First-principles data

With r²SCAN, we obtain for Ti3SiC [Pm-3m] a D_calc of 4.38 g/cm3, a decomposition energy ΔEd (compound minus competing phases) of 240 meV/atom, a cohesive energy (E_coh) of 5.90 eV/atom and a D(EF) of 0.87 per eV per atom. With HSE06, we obtain for AcS4Tl [P4/nbm] a computed minimum direct energy gap of 2.56 eV. With r2SCANh, we obtain for ZnHfTeO6 [P312] a computed minimum direct energy gap of 4.91 eV, a bandgap calculated with spin–orbit coupling (SOC) of 4.49 eV, a D_calc of 7.63 g/cm3 and a decomposition energy ΔEd (compound minus competing phases) of 7 meV/atom. With PBE, we obtain for KNi2P2 [I4/mmm] an E_f of -0.5 eV/atom. Calculations on H5O8P2Tl [C2/c] with r2SCAN+rVV10 yield a D_calc of 3.73 g/cm3, a decomposition energy ΔEd (compound minus competing phases) of -5 meV/atom and a cohesive energy (E_coh) of 4.42 eV/atom. With r2SCAN+D4, we obtain for ScSbSe3 [R3m] an atomic volume of 26 Å³/atom. With r2SCAN+U, we obtain for Cs2F6MnV [Pmma] a D_calc of 4.30 g/cm3 and a decomposition energy ΔEd (compound minus competing phases) of 45 meV/atom. Calculations on InNaSe2 [R-3m] with r2SCAN+rVV10 yield a D_calc of 5.20 g/cm3, a decomposition energy ΔEd (compound minus competing phases) of -62 meV/atom and a cohesive energy (E_coh) of 3.30 eV/atom. Calculations on CaSnSr [Pnma] with GLLB-SC yield a computed GLLB-SC direct–fundamental gap difference of 0.00 eV. Calculations on LiLa4CoO8 [Cmmm] with r2SCAN+U yield a net magnetic moment μ of 0.0 μB per atom. With PBE, we obtain for Ti2CrAl5 [I4/mmm] an atomic volume of 15 Å³/atom. Calculations on SrBiO2Cl [Cmcm] with G0W0 with spin-orbit coupling yield a computed band gap Eg of 5.0 eV. As measured, SrBiO2Cl (Cmcm) has a band gap of 3.5 eV (powder). With r²SCAN, we obtain for NiAs-type FeS [P63/mmc] a spin polarisation of the current along its most favourable direction of 0.0 %, a maximum altermagnetic spin splitting of 0.21 eV, a mean altermagnetic spin-splitting energy ⟨ΔE⟩ of 0.054 eV and a stabilization energy of the best altermagnetic state over the best non-altermagnetic state of 23.3 meV per magnetic atom. Calculations on Cl6FeK3Na [P-1] with r2SCAN+U+rVV10 yield a computed band gap Eg of 3.3 eV. With r²SCAN, we obtain for CuNi4Zr [F-43m] an E_f of -0.3 eV/atom. With r²SCAN, we obtain for Be2CoNi [F-43m] a D_calc of 5.98 g/cm3, a decomposition energy ΔEd (compound minus competing phases) of 270 meV/atom, a cohesive energy (E_coh) of 4.33 eV/atom and a D(EF) of 0.81 per eV per atom.